Formula & Space group & Method & Cell volume per atom [Å³/atom] & experiment \\
\hline
BeZn2O3 & Imm2 & r2SCAN & 9.9 & - \\
MgRaF4 & Cmcm & r2SCAN+rVV10 & 14.6 & - \\
Hf2Sc3N5 & C2/m & r2SCAN & 11.4 & - \\
Sn3Te4 & R-3m & r2SCAN+rVV10 & 31.8 & - \\
RhRuBaGe2 & I-4m2 & revTPSS & 20.4 & - \\
Pd10Ni8Ti4ScLu & P4/mmm & r2SCAN & 13.8 & - \\
PbVNi2 & Cmcm & r2SCAN & 16.2 & - \\
AuBi8Ba8Cl39 & P2 & HSEsol & 35.3 & - \\
Ca4EuO(BO3)3 (europium calcium oxoborate) & Cm & r2SCAN & 12.6 & - \\
NiAcC2 & P4_1 & r2SCAN & 14.9 & - \\
russellite bismuth tungsten oxide & - & r2SCAN & 13.9 & volume = 13.55 Å³/atom (diffraction) \\
Fe3O5B & P2/m & r2SCAN+U & 10.0 & volume = 9.95 Å³/atom (diffraction) \\